{"formula": "Cu4Zr2Se3S3", "sg": "Cm, #8", "xc": "r2SCAN", "lowest zone-centre optic mode frequency (negative when imaginary) [cm^-1]": 15.39}
{"formula": "SnGe", "sg": "P3m1, #156", "case": "under an applied pressure of 1.5 GPa", "xc": "SCAN", "D(E) averaged from about 0.2 eV below to about 0.2 eV above EF [states/eV per atom]": 0.136}
{"formula": "Pb2Ge3Si3", "sg": "Pm, #6", "xc": "r2SCAN+SOC", "volume [Å³/atom]": 25}
{"formula": "SnGe3SeTe3", "sg": "Pm, #6", "case": "biaxially strained by -1.5% in the (001) plane, cell otherwise fixed", "xc": "HISS", "calculated direct gap Eg,dir [eV]": 0.874}
{"formula": "RbCdIrBr6", "sg": "P312, #149", "xc": "LAK", "remark": "doubtful: it includes the strain energy of another functional's geometry", "E_form [eV atom⁻¹]": -1.2}
{"formula": "Sc2MnRu2Sn", "sg": "C2/m, #12", "xc": "PET-OMat-S (machine-learned potential)", "volume [Å³/atom]": 17}
{"formula": "Ti3S2Se4", "sg": "P3m1", "case": "-1% biaxial strain in the (0001) plane", "xc": "r2SCAN+D3(BJ)", "a [Å]": 3.454, "unit-cell edge length c [Å]": 17.95, "calculated density [g/cm^3]": 4.688, "average nearest-neighbor distance [Å]": 2.478, "minimum first-shell distance around Se [Å]": 2.527, "first-shell Se bond distance (max.) [Å]": 2.554}
{"formula": "BaRh2As", "sg": "R-3m", "case": "on the lattice of BaRh2Sb", "xc": "PBEsol", "bulk resistivity × MFP, basal plane [10⁻¹⁶ Ω m²]": 17.43}
{"formula": "Cd3ZnTe4", "sg": "Amm2", "xc": "LDA", "E_form [eV atom⁻¹]": -0.4}
{"formula": "D03 Fe3Ge", "case": "+1% equibiaxial strain in (110)", "experimental value": "unstrained Fe3Ge (P63/mmc): volume 12.21 Å³/atom (diffraction)", "xc": "MACE-MPA-0 (machine-learned potential)", "volume [Å³/atom]": 12}
{"formula": "Cu2CdSiS3Se", "sg": "Cm, #8", "xc": "BLYP+U", "remark": "doubtful", "harmonic average of the effective mass of holes over crystal directions [mₑ]": 0.493}
{"formula": "Si7C", "sg": "P-4m2", "case": "at 5 GPa", "xc": "r2SCAN", "volume change [%]": -4.059}
{"formula": "Ba2SrCaTe4", "sg": "P2/m, #10", "xc": "PET-MAD-S 1.6+D3(BJ) (machine-learned potential)", "volume [Å³/atom]": 38}
{"formula": "BaMgAlSn2", "sg": "I-4m2, #119", "case": "+0.75% shear, axes [001] and [100]", "xc": "HSE06", "calculated electronic band gap [eV]": 0.0}
{"formula": "LaMg6In2", "sg": "P4/mmm", "case": "on the lattice of SrMg6In2", "xc": "PBEsol", "remark": "without LO-TO splitting", "highest-frequency Γ mode without LO–TO splitting [cm^-1]": 242}
{"formula": "RbLiCdO2", "sg": "P3m1, #156", "xc": "DD-RSH-CAM+SOC", "calculated electronic band gap [eV]": 4.1}